crystal; space group; system; method; remark; net spin moment [μ_B/atom]; lab value
Fe2SbSe; P-6m2; -; DFT-PBEsol; -; 0.60; -
vanadium tantalum oxide (VTaO4); I-4m2; -; PBE+U; -; 0.33; -
Fe2SbTe; P-6m2; -; DFT-HSE06; -; 1.12; -
intermetallic Ta4MoWCo2; P4/nmm; 2:2 superlattice; DFT (LDA); -; 0.20; -
intermetallic RuFe2; Fmmm; -; PW91; -; 1.86; -
CeYCu4Si2Ge2; P4mm; 1:1 superlattice; DFT-PBE; -; 0.04; -
calcite-type FeCO3; -; -; DFT-HSE06; -; 0.80; -
intermetallic NiFe; P-6m2; -; DFT-PBEsol; -; 1.53; NiFe (alloy, Fm-3m): saturation moment per atom 1.64 μB (magnetic induction)
cesium vanadium iodide (CsVI3); P63/mmc; -; DFT-r2SCAN; -; 0.60; -
strontium scandium rhenium oxide (Sr2ScReO6); Fm-3m; -; DFT-r2SCAN; doubtful; 0.20; -
intermetallic FeW; Pm-3m; 1:1 superlattice; WC; -; 0.86; -
FeNiSeTe; P3m1; 1:1 superlattice; DFT-PBEsol; -; 0.56; -
VSSe; -; sheet, bilayer, 180° twist, Se on top of Se; DFT (LDA); -; 0.00; -
intermetallic Cu2MnIn; Fm-3m; -; revPBE; -; 0.92; saturation moment per atom 1 μB (moment per Mn)
intermetallic CoPd2Ni2; R3m; -; DFT-PBEsol; -; 0.73; -
Mn6Hg2CN; P4/mmm; -; SCAN; -; 2.11; -
cobalt manganese titanium antimonide (Co4Mn2TiSb); P4/nmm; 2:2 superlattice; DFT-PBE; -; 1.37; -
iron tungsten silicide (FeWSi2); Amm2; -; r2SCAN+rVV10; -; 0.34; -
lithium iron oxide (Li2FeO2); P-3m1; -; WC; -; 0.80; -
MnFe2Co; Pmmm; -; vdW-DF-cx; -; 1.98; -
NiClBr; -; sheet, two layers, turned 180°, Cl over Ni; DFT-HSE06; -; 0.67; -
Fe2Co2PdPtNi2; R3m; 1 + 1 superlattice; DFT-PBE; -; 1.39; -
copper cobalt nitride (Cu2Co2N); P4/mmm; -; DFT-PBE; -; 0.58; -
ZrTiCl2F2; P-3m1; 2 + 2 superlattice; DFT (LDA); doubtful; 0.22; -